Computed values

Q: What does PET-OMat-S (machine-learned potential) give for TaPt2Ni [I-4m2]?
A: The volume is 15 Å³/atom.

Task: estimate the rVV10 result for HfSnPtS6 [P312].
Answer: formation energy -0.8 eV/atom

Task: estimate the HSE result for InBiO2 [P63/mmc] (biaxially strained by -3.6% in the (11-20) plane, cell otherwise fixed) (remark: without LO-TO splitting).
Answer: highest zone-center phonon 619 cm-1

As measured, PbS (Fm-3m) has a volume of 25.98 Å³/atom (200 K, diffraction).
Task: estimate the r2SCAN+rVV10 result for galena (PbS) [Fm-3m].
Answer: volume 26 Å³/atom

Task: estimate the AM05 result for Ba5Sb2OSe [P4/mmm].
Answer: electron effective mass 0.19 m_e

Task: estimate the r²SCAN result for Cd2HgZnS4 [P-4m2] (remark: without LO-TO splitting).
Answer: highest zone-center phonon 301 cm-1

Task: estimate the PET-MAD-S 1.6 (machine-learned potential) result for NaLiZrSe3 [C2/m] (-0.8% biaxial strain in the (001) plane) (remark: without LO-TO splitting).
Answer: highest zone-center phonon 287 cm-1

Q: What does PET-MAD-S 1.6 (machine-learned potential) give for BaLu3 [P4/mmm]?
A: The formation energy is 0.2 eV/atom.

Q: What does PET-OMat-S (machine-learned potential) give for Al3Au4Sn [Im-3m]?
A: The lowest optical phonon at the zone centre (negative if imaginary) is -53.96 cm⁻¹.

Task: estimate the r²SCAN result for TiNb2Al9 [Fmmm] (pressure: 7.5 GPa).
Answer: lowest optical phonon at the zone centre (negative if imaginary) 138.4 cm⁻¹

Q: What does r²SCAN give for LiNb3O8 [Cm] (pressure: 4 GPa) (remark: without LO-TO splitting)?
A: The highest zone-center phonon is 983 cm-1.

Q: What does LDA give for KNa2Bi [Fm-3m]?
A: The bulk modulus is 21 GPa.

Task: estimate the r²SCAN result for Cd3Zn2Al [Cmmm] (remark: without LO-TO splitting).
Answer: highest zone-center phonon 163 cm-1

Task: estimate the HSE result for SrMgO2 [P4/nmm] (on the lattice of BaMgO2).
Answer: theoretical smallest direct gap 4.287 eV

Q: What does PET-MAD-S 1.6 (machine-learned potential) give for Mg3VRh4 [R-3m] (remark: without LO-TO splitting)?
A: The highest zone-center phonon is 326 cm-1.

Q: What does r2SCAN+D3(BJ) give for Ca3Al [P-6m2]?
A: The density of states within about 0.2 eV of the Fermi level is 1.044 states/eV per atom and the mean Fermi velocity is 3.163 10⁵ m/s.

Task: estimate the HSE result for AuZrPO5 [C2/c].
Answer: theoretical band gap 4.0 eV

Task: estimate the r²SCAN result for NaLiZnTe2 [P3m1].
Answer: static dielectric constant 11

When AgAlO2 (P63/mmc) is measured, the volume is 11.09 Å³/atom (diffraction).
Q: What does GGA-PBEsol give for AgAlO2 [P63/mmc]?
A: The volume is 11 Å³/atom.

Q: What does PET-OMAD-S (machine-learned potential) give for CaIn2P2 [R-3m] (remark: without LO-TO splitting)?
A: The highest zone-center phonon is 277 cm-1.

Task: estimate the LDA result for 4H-Ag [P63/mmc] (-1% biaxial strain parallel to (0001)).
Answer: lowest optical phonon at the zone centre (negative if imaginary) 52.77 cm⁻¹

Task: estimate the optPBE-vdW result for TiSn3S5Se3 [P3m1].
Answer: hole mass (harmonic mean over directions) 0.294 m_e

Task: estimate the HSE12s result for Ti2S3Te [P3m1].
Answer: theoretical band gap 0.0 eV

Task: estimate the r²SCAN result for Y3RhZn2 [P4/mmm].
Answer: volume 22 Å³/atom